| Compound | Symmetry | System | Functional | Remark | Result | experimental value |
|---|---|---|---|---|---|---|
| AlN | Fm-3m | (001) surface, 10.1 Å film | DFT-PBE | - | ionization potential 4.76 eV | AlN (P63mc): ionisation energy 9.5 eV (air-exposed epitaxial film, unchanged after sputter and anneal, synchrotron ARUPS) |
| orthorhombic zinc germanium nitride(010) | Pna21 | 9.7 Å slab | HSE06@PBE | - | electron affinity 4.14 eV | - |
| Sn2CGe | P63mc | - | DFT-r2SCAN | - | density of states within about 0.2 eV of the Fermi level 0.175 states/eV per atom | - |
| potassium fluorozirconate | C2/c | - | DFT-PBEsol | doubtful | mean distance to the nearest neighbour 2.208 Å; lattice constant c 6.913 Å | a = 6.566, b = 11.444, c = 6.942 Å (295 K, synchrotron powder X-ray diffraction, on the paper's own axes) |